DFT results

With LAK, we obtain for Bi4SOSe2Cl4 (space group Cm) (remark: doubtful: it includes the strain energy of another functional's geometry) a ΔE_mix vs. P3m1 Bi2SSeCl2 and P3m1 Bi2OSeCl2 of -8.987 meV atom⁻¹. With mBEEF, we obtain for ordered In0.25Ga0.25Al0.5N (space group I-42m) ((001) biaxial strain, ε = +2.4%) a strain energy of 11.18 meV atom⁻¹ and an avg. in-plane stress (+ = tension) of 5.745 GPa. With MACE-MPA-0 (machine-learned potential), we obtain for ZrGeO4 (space group Cmmm) (-1.5% biaxial strain in the (010) plane) a strain energy of 9.585 meV atom⁻¹ and an avg. in-plane stress (+ = tension) of -9.164 GPa. Calculations on Cd3PCl3 (space group Pm) with r2SCAN+SOC yield a V/N of 30.1 Å³ per atom. Experimentally, Cd3PCl3 (P-3m1) has a volume of 25.71 Å³/atom (diffraction). Calculations on TmSc2O4I (space group P4/mmm) with SevenNet-l3i5 (machine-learned potential) (remark: without LO-TO splitting) yield an ω_max(Γ) of 573 cm^-1. Calculations on SrCu2O2 (space group I4_1/amd) (under uniaxial strain of -2% in the [001] direction) with r²SCAN yield a strain energy of 2.755 meV atom⁻¹ and a uniaxial stress (tension positive) of -2.924 GPa. With evGW0@r2SCAN, we obtain for Zr3N4 (space group R-3m) a calculated energy band gap of 1.58 eV. When Zr3N4 (phase not stated) is measured, the band gap is 2.2 eV (approximate value). Calculations on MgSc2Zr (space group P4/mmm) with WC yield an electronic DOS in a window of about ±0.2 eV centered on the Fermi energy of 1.147 states/eV per atom and an avg. Fermi velocity v_F of 2.223 10⁵ m/s. With PET-OMAD-S (machine-learned potential), we obtain for SrCuSeF (space group P4/nmm) (+2% axial strain along [110] at fixed cross-section) (remark: without LO-TO splitting) an ω_max(Γ) of 292 cm^-1. With PBEsol, we obtain for Sc4GaAl3N8 (space group R3m) a V/N of 9.9 Å³ per atom. Calculations on PbMgS2 (space group R-3m) with PET-OMat-S (machine-learned potential) yield a formation enthalpy of -0.94 eV atom⁻¹. With PBEsol, we obtain for TaMoPt2 (space group Cmmm) a ν_H of 0.284, a longitudinal sound velocity v_l (polycrystalline) of 5.160 km s⁻¹, a transverse acoustic velocity v_T in polycrystalline form of 2.836 km s⁻¹ and an elastic Debye temperature θ_D of 378.3 K.